Simulation summary

tantalum molybdenum selenide TaMoSe4 (space group Pmmn), (010) biaxial strain, ε = +3% / PBE+D3(BJ) / longest Mo–neighbour distance in the first coordination sphere 2.565 angstrom / lattice strain Δd/d_0 of the (010) planes -1.171 %
ordered Rb0.5Na0.5PbBr3 (space group P4/mmm) / SevenNet-l3i5 (machine-learned potential) / average volume per atom 42.3 Å³ per atom
scandium gallium nitride Sc6GaN7 (space group R-3m) / GGA-PBE / calculated density 4.622 g/cm3 / mean distance to the closest neighbouring atom 2.235 angstrom / lattice parameter a 3.176 angstrom / unit-cell edge length c 53.98 angstrom / mean Ga-site bond distance (CN = 6) 2.190 angstrom
Os (space group P63/mmc) / GGA-PBE / frequency of the lowest Γ-point optical mode (negative values denote imaginary frequencies) 162.6 cm⁻¹
galena (PbS), +0.75% strain applied along the [001] axis / LDA / average volume per atom 25.2 Å³ per atom [measured: unstrained PbS (Fm-3m): volume 26.15 Å³/atom (diffraction)]
MoWCSi (space group Pmm2), (100) biaxial strain, ε = +1% / GGA-PBE / longest Mo–neighbour distance in the first coordination sphere 2.511 angstrom / lattice strain Δd/d_0 of the (100) planes -0.907 %
ordered Sc0.5In0.5N (space group P4/mmm), +0.5% strain applied along the [110] axis / LAK / average volume per atom 12.4 Å³ per atom
cesium strontium bromide CsSrBr3 (space group Pm-3m), in the unit cell of CsCaBr3 / GGA-PBEsol / ε_∞ (isotropic average) 3.151 / directionally averaged long-wavelength refractive index 1.775 / double refraction (n_e − n_o) 0.000
titanium vanadium niobium oxide TiV2NbO8 (space group Cmm2), ε = -3% along [001], all other strain components zero / GGA-PBEsol / net magnetic moment μ 0.25 μB/atom
ordered Sc0.25In0.75N (space group P3m1), (0001) biaxial strain, ε = -1.6% / GGA-PBE / computed band gap E_g 0.65 eV
lanthanum lutetium oxide LaLuO3 (space group P2_1/m) / PBEsol+D3(BJ) / electron effective mass m* 1.37 m_0
wurtzite-derived MgGeN2, +2% strain applied along the [010] axis / HSE06@PBE / computed band gap E_g 3.99 eV [measured: MgGeN2 (Pna21): band gap 4.28 eV (film, optical transmittance)]
barium lanthanum manganese oxide Ba2La2Mn4O11 (space group Cmmm) / PBE+U / computed E_CBM − E_VBM over the mesh k-points only (may exceed the true E_g, taken as 0 if below 0.1 eV) 0.14 eV
ordered W0.5Mo0.5O2, two-dimensional crystal / optB88-vdW / hole effective mass m_h* harmonically averaged over directions 0.799 m_0
Mg2H2O3, sheet, +0.75% biaxial strain in its plane / HSE06@PBE / electron affinity 0.90 eV
rubidium strontium lead bromide Rb2SrPbBr6 (space group P2_1/c) / SevenNet-0 (machine-learned potential) / average volume per atom 40.0 Å³ per atom